- InAl2P3 [C2/m], at 1 GPa: PET-OMat-S (machine-learned potential) volume 22.7 Å³ per atom
- GeSi₁₃ [Cm], under 0.5 GPa: GFN1-xTB (tight binding) volume 22.0 Å³ per atom
- sodium aurate [Cmcm], +3% [010] uniaxial strain: PBEsol volume 15.0 Å³ per atom
- ordered Sn₀.₅Ge₀.₅S₀.₅Se₁.₅ [P2₁/m], +4.5% isotropic strain within the (100) plane: MACE-MPA-0+D3(BJ) (machine-learned potential) volume 23.6 Å³ per atom
- SiAs₂O₇ [P6₃/m]: r²SCAN volume 12.9 Å³ per atom
- Cu₃VSe₂Te₂ [I4̄m2]: PBEsol volume 22.7 Å³ per atom
- xenon [Im3̄m], under 1 GPa: rVV10 volume 49.3 Å³ per atom
- SbNS2Cl6 [Immm], at 8 GPa: PET-OMat-S+D3(BJ) (machine-learned potential) volume 19.8 Å³ per atom; vs measured: SbNS2Cl6 (Immm) at ambient pressure: volume 26.22 Å³/atom (diffraction)
- fcc palladium: LDA volume 14.2 Å³ per atom; vs measured: volume 14.71 Å³/atom (diffraction)
- TiMoRu₂ [P4/mmm], +0.8% isotropic strain within the (100) plane: r²SCAN volume 14.7 Å³ per atom
- ZrTi3Se12 [Cm], -0.5% uniaxial strain along [100]: HSE06+D3 volume 22.2 Å³ per atom
- Sc2FeRuCo4C2 [I4/mmm]: PET-OMat-S (machine-learned potential) volume 11.5 Å³ per atom
- In₃Al₂N₄Sb [R3m], under 1.5 GPa: PET-MAD-S 1.6 (machine-learned potential) volume 16.2 Å³ per atom
- K2TeCl4I2 [I4/mmm]: LDA volume 30.2 Å³ per atom
- arsenic(III) selenide [C2/m]: HSE06+D3 volume 24.1 Å³ per atom; vs measured: volume 23.13 Å³/atom (diffraction)
- Zr₂MnCu [Immm], -1.5% isotropic strain within the (001) plane: MACE-MPA-0 (machine-learned potential) volume 16.8 Å³ per atom
- Li₂SiSeO₆ [R3]: PBEsol volume 9.1 Å³ per atom
- Y₃C₂ [R3̄m], -0.8% isotropic strain within the (112̄0) plane: PBEsol volume 20.3 Å³ per atom
- Sc₂In₃YN₆ [P3m1]: PBEsol volume 12.4 Å³ per atom
- PbVNO₂ [P4/mmm]: PBEsol volume 11.4 Å³ per atom
- V₃NiO₈ [Cm]: r²SCAN volume 11.1 Å³ per atom
- Hf₂SnTe₆ [C2/m]: BEEF-vdW volume 34.7 Å³ per atom
- BaScCoO₆ [P312]: MACE-MPA-0 (machine-learned potential) volume 14.7 Å³ per atom
- V₃Ru₃Ga₂ [R3m]: r²SCAN volume 13.4 Å³ per atom